Simulation summary

Co6Al5Ga3 in Pm, #6, ordering with Pm symmetry, 75% of pairs unlike
functional: r²SCAN+rVV10
remark: doubtful: it includes the strain energy of another functional's geometry
ΔH_f: -0.33 eV/atom

Ta6W5Mo in Immm
functional: r²SCAN+rVV10
density of states within about 0.4 eV of the Fermi energy: 0.729 states/eV per atom

CuCrTe2 in R-3m, #166, external pressure of 2 GPa
functional: SevenNet-0 (machine-learned potential)
volume: 25.3 Å³ per atom

CdMoF6 in R-3, #148, (0001) biaxial strain, ε_∥ = +1.6%, ε_⊥ = 0
functional: PBEsol0
net magnetic moment μ: 0.25 Bohr magnetons per atom

Mg3ZnGe2Si2O12 in P1
functional: SevenNet-l3i5+D3(BJ) (machine-learned potential)
volume: 10.7 Å³ per atom

Sc3Pd2GaSn3 in P-6, #174, with the lattice vectors of Sc3Pd2Al3Ga
functional: r²SCAN+SOC
density of states within about 0.2 eV of the Fermi energy: 0.318 states/eV per atom

PuIr2Si2 in P4/nmm, #129, ε_[110] = +2.25%, uniaxial
functional: HSE06 hybrid DFT
remark: not the ground state
theoretical E_gap: 0.00 eV

Lu2GeSe in R-3m, #166
functional: DFT (PBEsol)
remark: without LO-TO splitting
highest-frequency Γ mode without LO–TO splitting: 204 cm^-1

PtMnO2 in R-3m, #166
functional: DFT (PBEsol)
remark: doubtful
min. optical phonon freq. at Γ (imag. as negative): 151.6 cm^-1

Zr4N2O5 in I4cm, #108, (110) biaxial strain, ε = +1%
functional: r²SCAN+rVV10
theoretical minimum direct band gap: 2.907 eV

CrPt2In in P4/mmm, #123, (001) biaxial strain, ε = -2.4%
functional: r2SCAN meta-GGA
net magnetic moment μ: 0.00 Bohr magnetons per atom

MoS3 (molybdenum trisulphide) in Pnma, #62
functional: non-SCC DFTB+LJ (tight binding)
remark: doubtful
orientationally averaged effective hole mass (harmonic average): 1.746 m_e

SrPd3Ge in Imma
functional: DFT (PBEsol)
volume: 20.3 Å³ per atom

C26H12Br4FeO2S12 in C2/c, #15
functional: r²SCAN+D3(BJ)
volume: 15.0 Å³ per atom
lab value: volume = 15.47 Å³/atom (296 K, diffraction)

CuFeBi in P4/nmm, #129, ε_[001] = -0.8%, uniaxial
functional: DFT (PBEsol)
avg. transverse strain ε_T: 0.229 %

HfSn3O8 in Cmmm, #65, (100) biaxial strain, ε = -2.25%
functional: DFT (PBEsol)
static k value: 14.1